Simulation summary

formula, space group, case, functional, remark, result, expt.
alpha-cristobalite germanium(IV) oxide, -, under uniaxial strain of -0.8% in the [110] direction, MACE-MPA-0 (machine-learned potential), -, mean atomic volume 16 Å³/atom, unstrained GeO2 (P42/mnm): volume 9.22 Å³/atom (diffraction)
γ-tellurium(IV) oxide, -, under uniaxial strain of +2% in the [001] direction, DFT (r2SCAN), -, computed smallest valence-to-conduction band gap at the same k-point 3.679 eV, "unstrained TeO2 (alpha-TeO2 (paratellurite), P41212): smallest direct gap 3.79 eV (powder, diffuse reflectance spectroscopy)"
H4 Li1 Lu1, "I4₁/a, No. 88", -, DFT (r2SCAN), -, calculated density 5.124 g/cm³; mean nearest-neighbour distance 1.885 Å; a-axis length 4.884 Å; unit cell dimension c 10.11 Å; average H-site bond length (first coordination sphere) 1.840 Å, -
Ca2 Co4 Si3 Ta1, "P-4m2, No. 115", -, DFT (PBEsol), -, density of states N(E) averaged over approximately EF ± 0.2 eV 0.701 states/eV per atom; isotropic shear modulus μ (Hill approximation) 59.52 GPa; Young's modulus (Voigt–Reuss–Hill average) 155.5 GPa; elastic modulus C11 196.2 GPa; elastic modulus C12 117.4 GPa; elastic modulus C13 98.37 GPa, -
BaSrO2, P4/mmm, -, OFR2, -, E_form -2.7 eV atom⁻¹, -
ordered Nb₀.₅Ta₁.₅C, "C2/m, No. 12", +1.5% (001) biaxial strain, DFT (r2SCAN), -, mean atomic volume 14 Å³/atom, -
C2H4N2S2, P21/c, at 3 GPa, DFT (LDA), doubtful, average electron effective mass 1.46 m0, -
Cu5Al3, P3m1, -, DFT (PBEsol), -, bulk modulus B 126 GPa, -
C1 Hf4 N1 Si2, "P-3m1, No. 164", -, optB88-vdW, -, density of states N(E) averaged over approximately EF ± 0.2 eV 0.360 states/eV per atom, -
Al3 B5 P1 Sb7, "Pmm2, No. 25", under uniaxial strain of -2.4% in the [100] direction, hybrid DFT (HSE06), -, computed bandgap energy 0.0 eV, -
As2 La8 S3 Sb3, "C2/m, No. 12", under uniaxial strain of +1% in the [001] direction, PET-OMat-S (machine-learned potential), -, mean atomic volume 30 Å³/atom, -
Bi4 O12 Sc1 Y3, "Pm, No. 6", -, hybrid DFT (HSE06), -, calculated density 7.315 g/cm³; mean nearest-neighbour distance 2.132 Å; a-axis length 5.874 Å; lattice parameter b 8.410 Å; unit cell dimension c 6.169 Å; cell angle beta (conventional cell) 93.87 °, -
Ga6 Mn1 Ni5, "Immm, No. 71", -2% (001) biaxial strain, DFT (PBEsol), not the ground state, "density of states N(E) averaged over approximately EF ± 0.4 eV 0.525 states/eV per atom; spin polarization near the Fermi level 0.35 %; highest spin moment of any atom 1.370 μ_B; strain-induced change in total energy 8.388 meV atom⁻¹; average in-plane normal stress (+ tensile, − compressive) -5.894 GPa", -
HfMn2Sb2, I4/mmm, -, DFT (LDA), -, mean atomic volume 18 Å³/atom, -
LaYAl2, Amm2, -, PET-OMat-S (machine-learned potential), -, lowest optical-branch frequency at the BZ center (negative for an imaginary mode) 102.6 cm⁻¹, -
Nb2 Se5, "Pmmn, No. 59", -, DFT (LDA), doubtful: it includes the strain energy of another functional's geometry, E_form -0.3 eV atom⁻¹, -